In experiments on unstrained InSb (F-43m), the volume is 33.98 Å³/atom (diffraction). With PBE+D3(BJ), we obtain for wurtzite InSb in P63mc (+1.6% biaxial strain in the (0001) plane) a volume per atom of 36 Å^3/atom.
With PBEsol, we obtain for ZnLu2S4 in Fd-3m a volume per atom of 22 Å^3/atom.